[DFT-LDA] TlBa2SbO6 (No. 148): electron band mass = 0.52 m_0
[GGA-PBEsol] In3GaTe4 (Pmmm), -0.8% uniaxial strain along [010]: volume = 28 Å^3/atom
[DFT-LDA] CuF2 (No. 64), fixed AuF2 cell: electronic DOS in a window of about ±0.2 eV centered on the Fermi energy = 0.724 states/eV per atom, largest local magnetic moment (spin contribution) = 0.000 Bohr magnetons [expt.: unstrained CuF2 (monoclinic distorted rutile, P21/c): ordered moment = 0.75 μB (for Cu, neutron powder diffraction)]
[r²SCAN] Cd3S2Te (No. 164): electronic DOS in a window of about ±0.4 eV centered on the Fermi energy = 0.149 states/eV per atom